Within PET-MAD-S 1.6 (machine-learned potential), indium gallium aluminum nitride (In2GaAl3N6) (Cm) (-0.75% biaxial strain parallel to (001)) is found to have a V/N of 12 Å^3/atom.

MgCd2Zn3O6 (Cm) was studied in DFT-PBEsol, where its V/N equals 13 Å^3/atom.

Nb6WC2N5 (P3m1) was studied in DFT-PBEsol, where its V/N equals 11 Å^3/atom.

HfZrSiO6 (P3m1) was studied in PW91, where its V/N equals 10 Å^3/atom.

BiPO4 (Cmcm) (6 GPa) was studied in DFT-PBEsol, where its V/N equals 13 Å^3/atom. Experiment gives BiPO4 (P21/m) at ambient pressure a volume of 13.44 Å³/atom (diffraction).

Pb2MgS2Se (P-3m1) (+2% biaxial strain parallel to (0001)) was studied in rev-vdW-DF2, where its V/N equals 26 Å^3/atom.

Ba3ZrTi2Se9 (P4mm) (+1.2% biaxial strain in the (100) plane) was studied in DFT-PBEsol, where its V/N equals 26 Å^3/atom.

W3Mo intermetallic (C2/m) (atomic ordering with Immm symmetry) was studied in PET-OMAD-S (machine-learned potential), where its V/N equals 16 Å^3/atom.

tantalum arsenide (TaAs) (I41md) was studied in PET-OMat-S (machine-learned potential), where its V/N equals 18 Å^3/atom.

Pd2GeBi (Cm) was studied in PET-MAD-S 1.6 (machine-learned potential), where its V/N equals 19 Å^3/atom.

Ti6CN5 (C2/m) was studied in DFT-PBE, where its V/N equals 10 Å^3/atom.

Within DFT (LDA), ferroelectric LiTaO3 (R3c) is found to have a V/N of 10 Å^3/atom. As measured, it has a volume of 10.57 Å³/atom (293 K, diffraction).